DFT results

ScIn4N5 [I-4m2] by DFT-r2SCAN (remark: without LO-TO splitting) -> highest optical phonon frequency at Γ 627 cm⁻¹
lanthanum copper hafnium sulfide (LaCuHfS4) [Imma] by PET-OMAD-S (machine-learned potential) -> wavenumber of the lowest-lying optical phonon at the Brillouin zone centre (negative if imaginary) -33.43 cm⁻¹
AuB4 [R-3m] by DFT-HSE06 -> enthalpy of formation 0.62 eV per atom
Au3AgZn4 [R-3m], +1.12% shear strain between [0001] and [11-20] by DFT-r2SCAN -> near-Fermi-level density of states (DOS, window half-width ≈ 0.2 eV) 0.229 states/eV per atom, E(ε) − E(0) 0.074 meV atom⁻¹, shear stress 0.176 GPa
molybdenum gallium oxide (MoGaO4) [Cmmm] by DFT (LDA) -> wavenumber of the lowest-lying optical phonon at the Brillouin zone centre (negative if imaginary) 97.26 cm⁻¹
SbS2 [C2/m], +1% biaxial strain in the (001) plane by r2SCAN+rVV10+SOC -> E(ε) − E(0) 1.332 meV atom⁻¹, average in-plane stress (tensile positive) 0.899 GPa
Mg2Cd3S4Se [Imm2], +0.75% biaxial strain in the (001) plane by PET-OMAD-S (machine-learned potential) -> E(ε) − E(0) 0.364 meV atom⁻¹, average in-plane stress (tensile positive) 0.317 GPa
TiPt2S3Se3 [Cm], -2.25% biaxial strain in the (001) plane by RS-DDH -> calculated band-gap energy 0.73 eV
intermetallic ScTi [P-3m1], 4 + 4 superlattice by DFT-HSE06 -> near-Fermi-level density of states (DOS, window half-width ≈ 0.4 eV) 0.651 states/eV per atom, spin polarisation of the electronic states near the Fermi level -12.82 %, largest on-site spin moment 0.607 μ_B
intermetallic NiAgIn4 [P4/mmm], at 3 GPa by DFT-r2SCAN -> volumetric change -3.640 %
Li2ScBO4 [I-4] by AM05 (remark: doubtful) -> orientationally averaged effective hole mass (harmonic average) 3.532 m0
intermetallic MgPtPdAl [F-43m] by DFT-PBEsol -> bulk modulus K 153 GPa
PbZnSeTe [R3m] by BEEF-vdW -> CBM effective mass 0.57 m0
MgCdSeTe [I212121] by revPBE0 -> calculated Eg (direct) 2.864 eV
intermetallic BaSrMg4Ag6 [P6/mmm], +3% biaxial strain in the (10-10) plane by DFT-r2SCAN -> volume 24.3 Å^3/atom
β-germanium(IV) nitride by DFT-r2SCAN -> wavenumber of the lowest-lying optical phonon at the Brillouin zone centre (negative if imaginary) 112.6 cm⁻¹, average high-frequency dielectric constant 4.773, long-wavelength index of refraction (isotropic average) 2.185, extraordinary minus ordinary refractive index 0.032; vs observed: Ge3N4 (Fd-3m): refractive index 2.4 (Brillouin scattering combined with laser ultrasonics)
MnP-type PdSi [Pnma], -1.2% uniaxial strain along [001] by DFT-r2SCAN -> cell length a 5.573 Å, b 3.487 Å, unit-cell edge length c 6.065 Å, ρ 7.581 g/cm³, mean NN distance 2.433 Å, minimum distance from Pd to its nearest neighbors 2.433 Å; vs observed: PdSi (Pnma): a = 5.617, b = 3.391, c = 6.153 Å (diffraction, on the paper's own axes); unstrained PdSi (MnP type, Pnma): density 7.693 g/cm³ (X-ray density)
intermetallic ScRhZn4 [F-43m] by DFT-PBEsol -> CBM effective mass 1.74 m0
LaTa2Ir2 [Fmmm] by MACE-MPA-0 (machine-learned potential) -> volume 21.7 Å^3/atom
ordered BaTe0.25Se0.75 [R-3m] by DFT-PBEsol -> orientationally averaged effective hole mass (harmonic average) 0.551 m0, GH 21.39 GPa, Hill Young's modulus EH 54.02 GPa, elastic stiffness coefficient c11 64.69 GPa, elastic stiffness coefficient c12 20.61 GPa
cadmium orthosilicate (Cd2SiO4) [I-42d] by DFT-PBEsol -> ρ 5.516 g/cm³, mean NN distance 1.804 Å, cell length a 7.529 Å, unit-cell edge length c 6.733 Å, Cd-site bond length averaged over the 4 nearest neighbours 2.194 Å
Ba3ZnN2O [P4/mmm] by PET-OMAD-S (machine-learned potential) -> volume 21.6 Å^3/atom
rubidium thallium indium bromide (RbTl2InBr4) [P2/m] by DFT-PBEsol (remark: doubtful) -> CBM effective mass 0.33 m0
NbF4 [P21/c], on the lattice of VF4 by vdW-DF2 -> near-Fermi-level density of states (DOS, window half-width ≈ 0.4 eV) 0.529 states/eV per atom
zinc orthosilicate (Zn2SiO4) [Pbam] by optB86b-vdW -> orientationally averaged effective hole mass (harmonic average) 1.169 m0
titanium germanide (Ti2Ge) [I4/mcm] by DFT-HSE06 -> wavenumber of the lowest-lying optical phonon at the Brillouin zone centre (negative if imaginary) 88.86 cm⁻¹
Ge2As2Te5 [P-3m1], -1.6% biaxial strain in the (10-10) plane by DFT-HSE06 -> calculated band-gap energy 0.27 eV
Cu3TaS3Te [R3m], +2.25% shear strain between [0001] and [1-100] by DFT-HSE06 -> calculated Eg (direct) 3.065 eV, E(ε) − E(0) 1.046 meV atom⁻¹, shear stress 0.649 GPa
Ga3AlN2Sb2 [R3m] by DFT-HSE06 -> calculated band-gap energy 0.00 eV
intermetallic W2Nb [Cmcm], +2.4% biaxial strain in the (100) plane by HISS+SOC -> volume 16.8 Å^3/atom
WMo2S5Te [P3m1], +1% biaxial strain in the (0001) plane, other dimensions held by r2SCAN+D3(BJ) -> calculated band-gap energy 0.00 eV
rubidium lithium tin chloride (RbLiSnCl6) [P312] by PET-OMat-S (machine-learned potential) -> bulk modulus K 13 GPa